Calculated properties

At the DFT (r2SCAN) level, SrMg2InGe (space group I4mm) shows a volume of 26 Å³ per atom.

According to r²SCAN+rVV10, CsRhUSe3 (space group Cmcm) has a volume of 27 Å³ per atom.

At the DFT (r2SCAN) level, Cr3Rh (space group Pm-3n) shows a volume of 13 Å³ per atom.

At the DFT (r2SCAN) level, Hf₆RhSe₂ (space group P-62m, hexagonal) shows a volume of 19 Å³ per atom.

At the DFT (r2SCAN) level, SrCaMnS₃ (space group Pnma, orthorhombic) shows a volume of 23 Å³ per atom.

Experiment gives PbC10N2H8Br2 (C2/m) a volume of 13.91 Å³/atom (293 K, diffraction). At the r²SCAN+rVV10 level, PbC₁₀N₂H₈Br₂ (space group C2/m, monoclinic) shows a volume of 13 Å³ per atom.

According to DFT (r2SCAN), La₂PdPtZn (space group P2₁/m, monoclinic) has a volume of 24 Å³ per atom.

At the DFT (r2SCAN) level, CaScSn2 (space group Amm2) shows a volume of 27 Å³ per atom.